First-principles data

| Compound | Space group | Method | Result | experiment |
|---|---|---|---|---|
| BaZn₂(BO₃)₂ | P2₁2₁2₁, No. 19 | DFT (r2SCAN) | O 2p orbital occupancy per atom 5.2; centroid of the occupied O 2p PDOS (E_VBM = 0) -2.88 eV | - |
| Ba2In6Ge3 | P-62m | DFT (r2SCAN) | Ge 4s orbital occupancy per atom 1.5; DOS-weighted average of E − EF over occupied Ge 4s states -8.17 eV; Ge 4p orbital occupancy per atom 3.1; DOS-weighted average of E − EF over occupied Ge 4p states -2.72 eV | - |
| CsCd(SCN)3 | P21/c | DFT (r2SCAN) | mean atomic volume 22.5 Å³/atom | volume 21.99 Å³/atom (diffraction) |
| Hf2IrSi2 | Immm | DFT (r2SCAN) | closest Si–Si contact distance 2.36 Å; dNN(Ir–Si) 2.38 Å; dNN(Hf–Si) 2.79 Å | - |
| NpH2Br | R-3m | r²SCAN+rVV10 | in-plane (ab) electron effective mass 7.1 mₑ; electron effective mass along the c axis 18 mₑ | - |
| CoFe₅(PO₄)₆ | R3, No. 146 | r²SCAN+U shifted to the HSE06 gap | n∞ 1.88; electronic contribution to the dielectric constant 3.52; index of refraction n for 589 nm light 1.97; long-wavelength birefringence 0.009; Δn(589 nm) 0.008; Abbe no. 10 | - |
| Y₈InSb₃Te₄ | R-3m, No. 166 | r²SCAN+rVV10 | DOS at EF with SOC 0.31 per eV per atom | - |
| PtAg₆ | R-3m, No. 166 | DFT (r2SCAN) | average Bader volume per Pt atom 19.9 Å^3; average Bader volume per Ag atom 16.5 Å^3 | - |
| La₄CoC | P2/m, No. 10 | r²SCAN+rVV10 | dNN(La–C) 2.48 Å; dNN(La–Co) 2.54 Å | - |
| RaMnO3 | P63/mmc | r²SCAN+U | dNN(Mn–O) 1.91 Å; dNN(Ra–O) 2.94 Å | - |
| Ti₃NiRu₂ | P4/mmm, No. 123 | DFT (r2SCAN) | average interband ε₂ between 800 and 2500 nm 31 | - |
| La₂MgIrO₆ | P2₁/c, No. 14 | DFT (r2SCAN) | ΔEf -2.77 eV per atom | - |